{"formula": "BaCu2As2", "sg": "C2/m", "xc": "GGA-PBE", "mass density [g/cc]": 6.540, "mean nearest-neighbour (NN) spacing [Å]": 2.655, "cell length a [Å]": 12.14, "unit-cell parameter b [Å]": 4.280, "lattice parameter c [Å]": 4.328, "β (conventional cell) [degrees]": 110.7}
{"formula": "orthorhombic KNbO3", "case": "+0.75% shear, axes [100] and [010]", "xc": "GGA-PBEsol", "shortest K–neighbor distance in the first coordination shell [Å]": 2.738}
{"formula": "alpha-Ti", "case": "+2.4% equibiaxial strain in (0001)", "expt.": "unstrained Ti (P63/mmc): band gap 0 eV (a metal, no gap)", "xc": "GGA-PBEsol", "computed energy band gap [eV]": 0.0}
{"formula": "wurtzite AlN", "sg": "P6_3mc", "case": "-0.75% equibiaxial strain in (0001)", "expt.": "unstrained AlN (P63mc): volume 10.43 Å³/atom (diffraction)", "xc": "r2SCAN meta-GGA", "volume [Å³ per atom]": 10}
{"formula": "TiSiO4", "sg": "Pnc2", "xc": "SevenNet-l3i5 (machine-learned potential)", "polycrystalline shear modulus in the Voigt-Reuss-Hill approximation [GPa]": 98.91, "modulus of elasticity (Hill average) [GPa]": 259.7}
{"formula": "ScBiO2Te", "sg": "I4mm", "case": "-1% equibiaxial strain in (110)", "xc": "r²SCAN0", "computed direct band gap [eV]": 3.417}
{"formula": "MgO", "sg": "P6_3mc", "expt.": "MgO (periclase, Fm-3m): density 3.6 g/cm³ (specific gravity)", "xc": "GGA-PBE", "mass density [g/cc]": 2.740, "mean nearest-neighbour (NN) spacing [Å]": 1.992, "cell length a [Å]": 3.270, "lattice parameter c [Å]": 15.83, "average of the 4 shortest interatomic distances from the O site [Å]": 1.995}
{"formula": "CdPbTe2", "sg": "P3m1", "xc": "PBEsol+D3(BJ)", "CBM effective mass [m_0]": 0.29}
{"formula": "Pb2FeTa6O18", "sg": "Cm", "xc": "PBE+U", "formation energy per atom [eV atom⁻¹]": -2.9}
{"formula": "rock salt YS", "sg": "Fm-3m", "xc": "WC", "density of states N(E) averaged over approximately E_F ± 0.2 eV [states/eV per atom]": 0.457, "average v_F [10⁵ m/s]": 8.691}
{"formula": "Pb2RuSnO6", "sg": "P4/mmm", "xc": "MACE-MPA-0 (machine-learned potential)", "volume [Å³ per atom]": 13}
{"formula": "LiZnGa2", "sg": "P2/m", "xc": "r2SCAN meta-GGA", "volume [Å³ per atom]": 16}
{"formula": "ordered InP0.25Sb0.75", "sg": "P3m1", "case": "-0.8% equibiaxial strain in (0001)", "xc": "GGA-PBEsol", "strain perpendicular to the (0001) plane [%]": 0.458}
{"formula": "RuCo", "sg": "Cmmm", "xc": "GGA-PBEsol", "volume [Å³ per atom]": 12}
{"formula": "MgGeN2", "sg": "R3m", "xc": "PBEsol+D3(BJ)", "compression modulus [GPa]": 138}
{"formula": "FePt2Mn", "sg": "Pmmm", "xc": "PET-OMat-S (machine-learned potential)", "volume [Å³ per atom]": 13}
{"formula": "high quartz (SiO2)", "case": "-0.75% uniaxial deformation along [1-100]", "expt.": "unstrained SiO2 (P6222): volume 13.23 Å³/atom (diffraction)", "xc": "GGA-PBEsol", "volume [Å³ per atom]": 14}
{"formula": "rock salt LiCl", "expt.": "band gap 9.3 eV (NaCl structure)", "xc": "GLLB-SC", "computed energy band gap [eV]": 10.5}
{"formula": "WSnSe4", "sg": "P3m1", "xc": "rev-vdW-DF2", "cell length a [Å]": 3.629, "lattice parameter c [Å]": 12.42, "mass density [g/cc]": 7.249, "mean nearest-neighbour (NN) spacing [Å]": 2.641}
{"formula": "ordered WS1.5Se0.5", "sg": "Pm", "xc": "HSE06@PBE", "computed direct band gap [eV]": 2.010}
{"formula": "chalcopyrite BeSnAs2", "sg": "I-42d", "case": "-0.5% uniaxial deformation along [110]", "xc": "GGA-PBEsol", "cell length a [Å]": 5.566, "lattice parameter c [Å]": 11.27, "mass density [g/cc]": 5.279, "mean nearest-neighbour (NN) spacing [Å]": 2.342, "shortest As–neighbor distance in the first coordination shell [Å]": 2.252, "maximum distance from As to its first-shell neighbors [Å]": 2.256}
{"formula": "WVSe2Te2", "case": "2D sheet, +3% uniaxial strain along the shortest lattice vector", "xc": "GGA-PBEsol", "remark": "doubtful", "maximum distance from W to its first-shell neighbors [Å]": 2.801}
{"formula": "KFeHfF7", "sg": "Cmcm", "xc": "PBE+U", "magnetic moment [Bohr magnetons per atom]": 0.4}
{"formula": "CsCl-type MnPt", "xc": "DFT-LDA", "mass density [g/cc]": 15.15, "mean nearest-neighbour (NN) spacing [Å]": 2.611, "cell length a [Å]": 3.015, "average of the 8 shortest interatomic distances from the Pt site [Å]": 2.611}